Computed values

At the r2SCAN+rVV10 level, Pd₅InP in P4/mmm shows a DOS near EF (about ±0.2 eV) of 0.148 states/eV per atom.

According to r2SCAN, Al₅N₂AsSb₂ in Cm has a mean distance between the Al site and its first-shell neighbors of 1.989 angstrom.

At the MACE-MPA-0+D3(BJ) (machine-learned potential) level, Sr₂Au₂MgO₂Se₂ in I4/mmm shows a softest optical mode frequency at q = 0 (negative if unstable) of 33.54 1/cm.

According to LDA, NaBrF₂ in P6₃/mmc has a softest optical mode frequency at q = 0 (negative if unstable) of -48.01 1/cm.

At the HSE06 level, LiScSnPbO₆ in R3 (remark: doubtful: it includes the strain energy of another functional's geometry) shows a mixing energy relative to LiScPb₂O₆ and LiScSn₂O₆ in the R3 structure of 3.042 meV/atom.

According to LDA, Pd₃CuSn₂ in P4/mmm has a mean atomic volume of 15.8 A^3/atom.

At the PET-OMat-S (machine-learned potential) level, ScSbO₃ in R3m shows a C44 of 21.76 GPa, an isotropic Poisson ratio (VRH) of 0.323, a polycrystalline longitudinal sound velocity of 5.229 km s⁻¹, a polycrystalline shear wave velocity of 2.672 km s⁻¹ and an elastic Debye temperature θD of 359.6 K.

At the MACE-MPA-0 (machine-learned potential) level, InGa₃NP₂As in Pmm2 (+1.5% isotropic strain within the (001) plane) shows an E(ε) − E(0) of 2.715 meV/atom and a half-trace of the in-plane stress tensor (compression negative) of 1.448 GPa.

At the PBE0+SOC level, SrHfO₃ in C2/m shows a computed band gap Eg of 5.99 eV. In the lab, SrHfO3 (cubic perovskite, Pm-3m) shows a band gap of 6.1 eV.

According to r2SCAN, K2ThCu2S4 in C2/m (+0.5% biaxial strain in the (100) plane) has a computed band gap Eg of 1.34 eV. As measured, unstrained K2ThCu2S4 (C2/m) has an optical gap of 2.17 eV (at an unstated temperature, by optical spectroscopy).

According to LDA, LiLuS2 in I41/amd has an E_form of -1.97 eV per atom.

At the HSE06 level, Fr2TlInI6 in Fm-3m shows a computed lowest direct bandgap of 2.331 eV and a reciprocal of the direction-averaged inverse hole effective mass of 0.490 m_0.

According to r2SCAN, CaZrHf₂O₇ in C2 (+1% isotropic strain within the (001) plane) has a mean atomic volume of 15.6 A^3/atom.

According to PBEsol+DMFT, Co₂NiAl in P4/mmm (-2% strain applied along the [110] axis) has a computed band gap Eg of 0.00 eV.

At the DSH level, Al2SSe2 in Cc shows a computed band gap Eg of 4.35 eV.

At the LDA level, TiMnAu₄ in C2/m shows a net magnetic moment μ of 0.70 Bohr magnetons per atom.

According to PBEsol, Rb₃TlCl₄ in I4/mmm (-3% isotropic strain within the (100) plane) has an E(ε) − E(0) of 10.25 meV/atom and a half-trace of the in-plane stress tensor (compression negative) of -1.765 GPa.

According to MACE-MPA-0 (machine-learned potential), MgHfRh₄Zn₂ in P4/mmm has a C44 of 90.58 GPa, an isotropic Poisson ratio (VRH) of 0.308, a polycrystalline longitudinal sound velocity of 4.939 km s⁻¹, a polycrystalline shear wave velocity of 2.601 km s⁻¹ and an elastic Debye temperature θD of 351.6 K.

At the PBEsol level, YCu₃P in P4mm shows an electron-phonon resistivity at 300 K of 14.5 uOhm cm.

According to HLE17, BeZnTe2 in Cm (remark: doubtful) has a conduction-band effective mass of 0.31 m_0.

At the HLE17 level, SrPb₃Te₄ in Cmmm shows a computed band gap Eg of 1.61 eV.

At the HSE06 level, La₅YAu₄Li₂ in I4mm shows an E_form of -0.53 eV per atom.

At the PBEsol level, Ca6TiS8 in Fm-3m shows a K0 of 56 GPa.

At the r2SCAN level, La4O in Pm-3m (-2.4% biaxial strain in the (110) plane) shows a softest optical mode frequency at q = 0 (negative if unstable) of 64.97 1/cm.